{"formula": "Cd3SSe2", "sg": "P3m1", "xc": "M06", "calculated widest gap near the Fermi level [eV]": 2.008, "calculated gap between filled and empty levels [eV]": 2.008}
{"formula": "CsRbAg2ZrTe4", "sg": "P2", "case": "P substituting for Te (site 1 of 2), 1 in 16", "xc": "SCAN0", "remark": "doubtful", "calculated widest gap near the Fermi level [eV]": 1.646}
{"formula": "monoclinic SrCsN9", "sg": "C2/c, no. 15", "xc": "r2SCAN+D3(BJ)", "calculated widest gap near the Fermi level [eV]": 4.259, "calculated gap between filled and empty levels [eV]": 4.259}
{"formula": "zinc-blende BP", "sg": "F-43m", "case": "Te substituting for B, 1 in 27", "xc": "PBEsol", "remark": "doubtful: the moment doesn't fit the electron count, so bands are partly filled on this k-mesh", "calculated widest gap near the Fermi level [eV]": 0.239, "calculated gap between filled and empty levels [eV]": 0.000, "observed": "undoped BP (F-43m): band gap 2.2 eV (powder, optical spectroscopy)"}
{"formula": "BaLaCuTe3", "sg": "Pnma", "case": "Se substituting for Te (site 2 of 3), 8.33% Se", "xc": "revTPSS", "calculated widest gap near the Fermi level [eV]": 0.805, "calculated gap between filled and empty levels [eV]": 0.805}
{"formula": "rhombohedral Al2SrAs2", "sg": "R-3m, no. 166", "case": "Zn_{Al} center, site fraction 1/14", "xc": "HSE06", "calculated widest gap near the Fermi level [eV]": 0.384, "calculated gap between filled and empty levels [eV]": 0.000}
{"formula": "tetragonal Mg2BaP2", "sg": "I4/mmm, no. 139", "case": "Se_{P} center, site fraction 1/18", "xc": "HSE06", "calculated widest gap near the Fermi level [eV]": 1.289, "calculated gap between filled and empty levels [eV]": 0.000}
{"formula": "orthorhombic Sr4Ba3O7", "sg": "Immm, no. 71", "case": "Pb_{Sr} center (site 2 of 2), site fraction 1/8", "xc": "CAM-B3LYP", "calculated widest gap near the Fermi level [eV]": 6.755, "calculated gap between filled and empty levels [eV]": 6.755}
{"formula": "Rb4CdCl6", "sg": "R-3c", "case": "K substituting for Rb (8-fold site), 1 in 16", "xc": "MN15", "calculated widest gap near the Fermi level [eV]": 6.484, "calculated gap between filled and empty levels [eV]": 6.484}
{"formula": "cubic Fe4ThP12", "sg": "Im-3, no. 204", "xc": "PBEsol+U", "calculated widest gap near the Fermi level [eV]": 0.518, "calculated gap between filled and empty levels [eV]": 0.518}
{"formula": "monoclinic Bi2Ba4O", "sg": "P21/m, no. 11", "xc": "HSE06", "calculated widest gap near the Fermi level [eV]": 0.951, "calculated gap between filled and empty levels [eV]": 0.951}
{"formula": "tetragonal AlGaSb2", "sg": "P-4m2, no. 115", "case": "neutral Sb_{Ga} center (site 2 of 2), 48-site supercell", "xc": "HSE06", "calculated widest gap near the Fermi level [eV]": 0.244, "calculated gap between filled and empty levels [eV]": 0.000}
{"formula": "cadmium germanium phosphide chalcopyrite", "case": "Se_{Cd} center, site fraction 1/10", "xc": "HSE06", "calculated widest gap near the Fermi level [eV]": 1.587, "calculated gap between filled and empty levels [eV]": 1.587, "observed": "undoped CdGeP2 (I-42d): band gap 1.8 eV (0 K)"}
{"formula": "trigonal Ga7InTe2Se6", "sg": "P3m1, no. 156", "xc": "r2SCAN+D4", "calculated widest gap near the Fermi level [eV]": 0.396, "calculated gap between filled and empty levels [eV]": 0.396}
{"formula": "triclinic Sn4Ge4SeTe7", "sg": "P1, no. 1", "case": "neutral V_{Sn} center (site 1 of 4), 32-site supercell", "xc": "HSE06", "calculated widest gap near the Fermi level [eV]": 0.727, "calculated gap between filled and empty levels [eV]": 0.000}
{"formula": "monoclinic potassium hexabromotellurate (K2TeBr6)", "sg": "P21/c, no. 14", "case": "Cl_{Br} center (site 1 of 3), 4.17% Cl substitution", "xc": "GW (G₀W₀@PBE)", "calculated widest gap near the Fermi level [eV]": 3.920, "calculated gap between filled and empty levels [eV]": 3.920, "observed": "undoped K2TeBr6 (P21/c): optical gap 2.17 eV (optical)"}
{"formula": "triclinic AlGaHgS3Se", "sg": "P1, no. 1", "case": "neutral Se_{Hg} center, 35-site supercell", "xc": "LDA", "calculated widest gap near the Fermi level [eV]": 1.101, "calculated gap between filled and empty levels [eV]": 1.101}
{"formula": "tetragonal Sr4GeS5", "sg": "I4, no. 79", "xc": "DD-RSH-CAM", "calculated widest gap near the Fermi level [eV]": 3.654, "calculated gap between filled and empty levels [eV]": 3.654}
{"formula": "orthorhombic Cu2AgPS4", "sg": "Pmn21, no. 31", "case": "Mn_{Ag} center, site fraction 1/4", "xc": "BEEF-vdW", "calculated widest gap near the Fermi level [eV]": 0.682, "calculated gap between filled and empty levels [eV]": 0.146}
{"formula": "Ti3GeO8", "sg": "P-4m2", "case": "neutral Ge vacancy, 48-atom cell", "xc": "PBEsol", "calculated widest gap near the Fermi level [eV]": 1.873, "calculated gap between filled and empty levels [eV]": 0.000}
{"formula": "rhombohedral ULiO3", "sg": "R3c, no. 161", "case": "Hg_{Li} center, site fraction 1/8", "xc": "PBEsol+SOC", "remark": "doubtful", "calculated widest gap near the Fermi level [eV]": 0.791, "calculated gap between filled and empty levels [eV]": 0.000}
{"formula": "cubic CaSiO3 perovskite", "sg": "Pm-3m", "case": "Sr substituting for Ca, 1 in 8", "xc": "HISS", "calculated widest gap near the Fermi level [eV]": 7.192, "calculated gap between filled and empty levels [eV]": 7.192}
{"formula": "triclinic Ga2RaSiSe6", "sg": "P1, no. 1", "xc": "PBEsol", "calculated widest gap near the Fermi level [eV]": 2.133, "calculated gap between filled and empty levels [eV]": 2.133}
{"formula": "CaSb2F12", "case": "atomically thin sheet", "xc": "r²SCAN", "calculated widest gap near the Fermi level [eV]": 6.263, "calculated gap between filled and empty levels [eV]": 6.263}
{"formula": "SiTe", "case": "Ga substituting for Si in a sheet, 1 in 18", "xc": "HSE06", "calculated widest gap near the Fermi level [eV]": 0.738, "calculated gap between filled and empty levels [eV]": 0.000}
{"formula": "trigonal GeSb4STe6", "sg": "P-3m1, no. 164", "case": "Pb_{Sb} center (next to 6 Te), site fraction 1/12", "xc": "HSE06", "calculated widest gap near the Fermi level [eV]": 0.291, "calculated gap between filled and empty levels [eV]": 0.000}
{"formula": "tetragonal GaNaGeO4", "sg": "I-4, no. 82", "case": "neutral V_{Ge} center, 35-site supercell", "xc": "HSE06", "calculated widest gap near the Fermi level [eV]": 3.302, "calculated gap between filled and empty levels [eV]": 3.302, "net spin moment of the cell [μB]": 4, "largest spin moment on one atom [μB]": 0.832}
{"formula": "monoclinic Pb4Mg4S7Se", "sg": "C2/m, no. 12", "xc": "HSE06", "calculated widest gap near the Fermi level [eV]": 1.123, "calculated gap between filled and empty levels [eV]": 1.123}
{"formula": "triclinic GaCuCl2I2", "sg": "P1, no. 1", "xc": "HSE06", "calculated widest gap near the Fermi level [eV]": 3.570, "calculated gap between filled and empty levels [eV]": 3.570}
{"formula": "trigonal Ga2In2SeTe3", "sg": "P3m1, no. 156", "case": "neutral Ga_{In} center (site 2 of 2), 32-site supercell", "xc": "r2SCAN50", "remark": "doubtful", "calculated widest gap near the Fermi level [eV]": 2.197, "calculated gap between filled and empty levels [eV]": 2.197}
{"formula": "orthorhombic copper germanate", "case": "Te_{Cu} center, site fraction 1/8", "xc": "HSE06+D3(BJ)", "remark": "not the ground state; doubtful", "calculated widest gap near the Fermi level [eV]": 2.000, "observed": "undoped CuGeO3 (Pmma): optical gap 3.5 eV (roughly, at an unstated temperature, from the absorption edge)"}
{"formula": "tetragonal Sn2Pb2S3Se", "sg": "P4mm, no. 99", "case": "neutral S_{Se} center, 32-site supercell", "xc": "HSE06", "remark": "doubtful: the cells may differ in a second way, such as a distortion that only some of them made, so their differences needn't come from the stated change", "calculated widest gap near the Fermi level [eV]": 0.762}